| Formula | Symmetry | System | Functional | Remark | Calculated electronic band gap [eV] | measured |
|---|---|---|---|---|---|---|
| TiBr2 | P-3m1 | - | r2SCAN | - | 0.8 | - |
| La3LuSe6 | Pnnm | on the r2SCAN+rVV10 structure | r2SCANh | - | 1.2 | band gap = 1.26 eV (powder, diffuse reflectance) |
| lithium trivanadate | P21/m, #11 | - | HSE06+D3 | - | 3.1 | - |
| HfGeO4 | I41/a | - | HSE06 | - | 6.2 | - |
| δ-caesium lead triiodide | Pnma, #62 | on the r2SCAN+rVV10 structure | PBE0 | - | 3.9 | - |
| alpha-tungsten(VI) chloride | - | - | PBEsol | - | 1.7 | - |
| chromium dichloride | Pnnm, #58 | - | PBE | - | 1.3 | - |
| Cu3KS2 | C2/m, #12 | on the r2SCAN structure | LAK | - | 1.0 | band gap = 1.46 eV (powder, UV-vis absorption) |
| ilmenite-type sodium metabismuthate | - | - | HSE06+D3 | - | 2.9 | band gap = 2.6 eV |
| cubic vacancy-ordered double perovskite rubidium hexaiodotellurate(IV) | - | - | AM05 | - | 1.4 | Rb2TeI6 (P4/mnc): optical gap = 1.46 eV (300 K, diffuse reflectance) |
| Hg3Se2Br2 | C2/m, #12 | on the r2SCAN+rVV10 structure | DD-RSH-CAM with spin-orbit coupling | - | 2.9 | band gap = 2.22 eV (direct) |
| ytterbium(III) phosphate | I41/amd, #141 | - | HSEsol | - | 4.7 | - |
| Ho-211 (CuHo2BaO5) | - | - | PBE+D3 | 4f levels left out | 0.8 | - |
| orthorhombic tungsten(IV) telluride | - | - | PBEsol | - | 0.0 | WTe2 (6-layer polytype, Pmn21): band gap = 0.03 eV (film, doped, 2 layers, 10 K, ARPES) |
| gamma-Si3N4 | Fd-3m | - | r2SCAN+D4 | - | 4.1 | band gap = 4.85 eV (powder, soft X-ray emission and absorption) |
| Sr2Si5N8 | Pmn21, #31 | on the r2SCAN structure | DD-r2SCANH with spin-orbit coupling | - | 5.3 | optical gap = 4.4 eV (approximate, reflection spectrum) |
| pyrochlore Y2Ti2O7 | Fd-3m | - | HSE06 | - | 4.5 | - |
| caesium thiocyanate | Pnma, #62 | - | rev-vdW-DF2 | - | 4.2 | - |
| CdSc2S4 | Fd-3m | - | HSEsol | - | 1.8 | band gap = 2.3 eV (spinel) |
| rock salt strontium monotelluride | Fm-3m, #225 | - | optB88-vdW | - | 1.8 | smallest direct gap = 3.6 eV (optical spectroscopy) |
| ZnNa2Ge2S6 | Cc, #9 | - | HSEsol | - | 3.5 | band gap = 3.25 eV |
| Ru4CeP12 | Im-3, #204 | on the r2SCAN structure | LC-ωPBE | - | 3.4 | band gap = 0.08 eV (filled skutterudite, NMR) |
| AlNaGe | P4/nmm, #129 | - | HSEsol | - | 0.0 | - |
| orthorhombic perovskite strontium hafnium oxide | Pnma, #62 | - | MS2 | - | 4.5 | SrHfO3 (Pnma): band gap = 6.1 eV (film, spectroscopic ellipsometry) |